Computed values

formula & space group & case & experiment & functional & mean atomic volume [Å^3/atom] \\
\hline
Y$_{27}$GaB$_{53}$ & No. 187 & - & - & r2SCAN meta-GGA & 12 \\
VRh$_2$Be & No. 225 & - & - & r2SCAN meta-GGA & 12 \\
Nb$_7$Ga & No. 229 & - & - & r2SCAN meta-GGA & 18 \\
LaPdGa$_6$ & No. 123 & - & - & r2SCAN+rVV10 & 19 \\
Sc$_{11}$Nb$_3$O$_{24}$ & No. 1 & - & - & r2SCAN meta-GGA & 11 \\
FeIn$_8$(PF$_6$)$_7$F$_6$ & No. 1 & - & - & r2SCAN meta-GGA & 15 \\
3R-CuAlO$_2$ & - & - & volume 10.04 Å³/atom (diffraction) & r2SCAN meta-GGA & 10 \\
Zr$_2$CoP & No. 11 & - & - & DFT (PBEsol) & 16 \\
TbIBr$_2$ & No. 12 & - & - & rev-vdW-DF2 & 38 \\
ZnO & P42/mmc & - & ZnO (P63mc): volume 11.80 Å³/atom (diffraction) & r2SCAN meta-GGA & 12 \\
Ga$_8$P$_8$Se$_{31}$S & No. 1 & - & - & optB86b-vdW & 27 \\
Cu$_9$Al$_{27}$As$_{18}$TeSe$_{17}$ & No. 25 & - & - & r2SCANh & 22 \\
Y$_2$NiAl$_4$Si$_2$ & No. 139 & - & - & r2SCAN meta-GGA & 18 \\
ThGa2 & I41/amd & - & volume 22.10 Å³/atom (diffraction) & DFT (PBEsol) & 22 \\
Sc$_5$SbTe$_4$ & No. 87 & - & - & r2SCAN+rVV10 & 25 \\
Sr$_2$MgWO$_6$ & No. 14 & - & - & r2SCAN meta-GGA & 12 \\
PdTeSe & No. 156 & - & - & r2SCAN+rVV10 & 22 \\
Cu2GaGePS3 & Cm & - & - & r2SCAN meta-GGA & 19 \\
Hf$_{13}$Ti$_{26}$C$_{26}$N & No. 147 & NM calculation & - & r2SCAN meta-GGA & 13 \\
Ga2BiAs & I-42d & - & - & r2SCAN+rVV10 & 27 \\
Pt$_2$InBi & No. 187 & - & - & r2SCAN meta-GGA & 22 \\
Pr2NBrCl2 & Ibam & - & - & r2SCAN+rVV10 & 25 \\
HfZr$_4$N$_4$ & No. 12 & - & - & r2SCAN+rVV10 & 13 \\
SrZnO$_2$ & No. 62 & - & volume 13.90 Å³/atom (diffraction) & r2SCAN meta-GGA & 14 \\